Simulation summary

- NiBrI, sheet: PBE+U (remark: doubtful) ionisation energy 5.83 eV
- NaBaIn2GaP4 (P-42m), -3% uniaxial strain along [001]: r2SCAN (remark: doubtful) mean density of states in a window of roughly ±0.2 eV centred on EF 0.027 states/eV per atom
- Ca4Sb2O (I4/mmm), on the lattice of Ca4As2O: PBE frequency of the lowest Γ-point optical mode (negative values denote imaginary frequencies) 84.03 cm-1
- monoclinic ordered Sn0.25Ge0.75 (Cm, No. 8), sheared by +3% between the [001] and [100] axes: GFN1-xTB (tight binding) E(ε) − E(0) 1.739 meV atom⁻¹, shear stress σs 0.699 GPa
- In3Ga2As5 (R3m), +1.6% biaxial strain in the (11-20) plane: r2SCAN lattice constant c 52.35 angstrom, D_calc 5.321 g/cm^3, nearest-neighbor distance averaged over all atoms 2.545 angstrom, shortest In–neighbor distance in the first coordination shell 2.615 angstrom, largest In–ligand distance in the first coordination shell 2.676 angstrom, εzz (z normal to the (11-20) plane) -0.951 %
- TiSi2O6 (C222), +1.5% biaxial strain in the (001) plane, other dimensions held: PBE average electron effective mass 2.89 mₑ
- tetragonal ordered PbS0.2Te0.8 (I4/mmm, No. 139): GFN1-xTB (tight binding) V/N 28.7 Å^3/atom
- monoclinic Al3Y2Sc3N8 (Cm, No. 8), ε_biax = -0.8% in the (010) plane: LDA theoretical lowest direct bandgap 1.131 eV
- trigonal Nb2ZrSnS8 (P3m1, No. 156), ε_biax = +0.8% in the (0001) plane: PBE+D3(BJ) cell parameter a 3.522 angstrom, lattice constant c 22.87 angstrom, D_calc 4.408 g/cm^3, nearest-neighbor distance averaged over all atoms 2.523 angstrom, shortest Zr–neighbor distance in the first coordination shell 2.535 angstrom, largest Zr–ligand distance in the first coordination shell 2.536 angstrom
- Sc4Al3N7 (R-3m), -1.5% biaxial strain in the (0001) plane: r2SCAN εzz (z normal to the (0001) plane) 0.529 %
- trigonal CoCd2MgO4 (P3m1, No. 156): r2SCAN (remark: not the ground state; doubtful) mean density of states in a window of roughly ±0.2 eV centred on EF 0.088 states/eV per atom, DOS spin polarization near EF -80.96 %
- trigonal ordered VS0.5Se1.5 (P3m1, No. 156), keeping the Nb2SSe3 lattice: vdW-DF-C09 mean density of states in a window of roughly ±0.2 eV centred on EF 0.489 states/eV per atom, DOS spin polarization near EF -57.21 %, largest on-site spin moment 0.933 μ_B
- trigonal Sn3Si5C4Ge4 (P3m1, No. 156): PET-OMAD-S (machine-learned potential) (remark: without LO-TO splitting) highest Γ-point phonon frequency 730 cm-1
- Sc2AsPO8 (I-4m2): B3LYP theoretical energy band gap 6.48 eV
- trigonal ZnGeN2 (P3m1, No. 156): PBE (remark: without LO-TO splitting) highest Γ-point phonon frequency 744 cm-1 [lab value: ZnGeN2 (Pna21): highest zone-centre phonon = 785.9 cm⁻¹ (single crystal, polarized micro-Raman)]
- 4H-ZnS (P6_3mc, No. 186): PW91 V/N 20.6 Å^3/atom [lab value: volume = 19.81 Å³/atom (4-layer polytype, diffraction)]
- monoclinic Ni2Pt2GeSi3 (Pm, No. 6), ε_biax = +1.6% in the (001) plane: PET-OMat-S (machine-learned potential) V/N 14.3 Å^3/atom
- cubic PtFe (Pm-3m, No. 221): SCAN (remark: not the ground state) mean density of states in a window of roughly ±0.2 eV centred on EF 1.027 states/eV per atom, average Fermi velocity 3.871 10⁵ m/s, DOS spin polarization near EF -72.15 %, largest on-site spin moment 3.253 μ_B [lab value: PtFe (CuAuI type, P4/mmm): ordered moment = 2.8 μB (for Fe, 300 K, ordered, moment parallel to c, neutron diffraction)]
- monoclinic AlGa3In4N8 (Pm, No. 6), ε_biax = +2% in the (001) plane: PET-OMAD-S (machine-learned potential) V/N 13.5 Å^3/atom
- monoclinic ZrO2: PET-MAD-S 1.6+D3(BJ) (machine-learned potential) V/N 11.7 Å^3/atom [lab value: volume = 11.74 Å³/atom (diffraction)]
- MnCdCl4, two-dimensional (2D) nanosheet, uniaxially strained in-plane by +1%, normal to a shortest lattice vector: PBEsol lateral strain ε_lat (in-plane) -0.313 %
- tetragonal CdCaF4 (P4/nmm, No. 129): LDA (remark: doubtful: it includes the strain energy of another functional's geometry) ΔEf -2.96 eV atom⁻¹
- SnPb3CGe3 (Cm): LDA (remark: doubtful: it includes the strain energy of another functional's geometry) ΔEf 0.56 eV atom⁻¹
- BN (P-6m2): GFN1-xTB (tight binding) elastic stiffness c33 9.91 GPa, elastic stiffness c44 0.39 GPa
- orthorhombic CoKRbO2 (P2_12_12_1, No. 19): PBE+U ΔEf -1.39 eV atom⁻¹
- monoclinic ordered In0.75Ga0.25Sb (Cm, No. 8): PET-OMat-S (machine-learned potential) incompressibility 37 GPa
- tetragonal WZrK2O6 (P4/mmm, No. 123), at 12 GPa: PET-OMat-S (machine-learned potential) V/N 12.8 Å^3/atom
- monoclinic SnSi2O6 (C2, No. 5), ε_biax = +1.6% in the (001) plane: PBEsol cell parameter a 9.346 angstrom, b 4.948 angstrom, lattice constant c 5.651 angstrom, D_calc 3.443 g/cm^3, nearest-neighbor distance averaged over all atoms 1.663 angstrom, shortest Si–neighbor distance in the first coordination shell 1.624 angstrom
- Bi2FeAlO6 (R3), -0.75% biaxial strain in the (0001) plane: LDA largest on-site spin moment 4.087 μ_B
- tetragonal TiSrO3 (P4mm, No. 99): r2SCAN ΔEf -3.46 eV atom⁻¹ [lab value: TiSrO3 (Pm-3m): formation enthalpy = -1672.4 kJ/mol (298 K)]
- monoclinic Nb3W4 (C2/m, No. 12), keeping the W4Mo3 lattice: PBEsol mean density of states in a window of roughly ±0.2 eV centred on EF 0.465 states/eV per atom
- tetragonal CoLa2O4 (I4/mmm, No. 139), ε_biax = -2.4% in the (001) plane: PBEsol mean density of states in a window of roughly ±0.2 eV centred on EF 0.351 states/eV per atom, DOS spin polarization near EF -70.52 %, largest on-site spin moment 1.206 μ_B, E(ε) − E(0) 13.80 meV atom⁻¹, average in-plane stress (tensile positive) -7.855 GPa [lab value: unstrained CoLa2O4 (Cmce): ordered moment = 2.9 μB (for Co)]